DFT results

Rh4Pt5 (I4/mmm), no spin
functional: r²SCAN
volume: 15 Å³/atom

ZrTiIr (I4mm)
functional: r²SCAN
volume: 17 Å³/atom

MgSb2O6 (P42/mnm)
functional: r²SCAN
volume: 11 Å³/atom
measured: volume 10.97 Å³/atom (diffraction)

CaGe₃O₄ (P6̄2c)
functional: r²SCAN
volume: 15 Å³/atom

Ti₈Al₇LiN₁₆ (P1̄)
functional: r²SCAN
volume: 9 Å³/atom

RhHfSi (Pnma)
functional: PBEsol
volume: 15 Å³/atom

AgP₂ (P2₁/c)
functional: r²SCAN
volume: 19 Å³/atom
measured: volume 18.76 Å³/atom (diffraction)

Sn₃Ca₂O₈ (R3̄m)
functional: r2SCAN+rVV10
volume: 14 Å³/atom

Lu₁₆CaO₂₄ (R3), NSP calculation
functional: r²SCAN
volume: 14 Å³/atom

CoAs2O6 (P-31m)
functional: r2SCAN+U+rVV10
volume: 10 Å³/atom

Cu₃Ni₄Hf₂ (C2/m)
functional: r²SCAN
volume: 13 Å³/atom

Ca₃AsP₂ (P6̄2m)
functional: HSE06
volume: 25 Å³/atom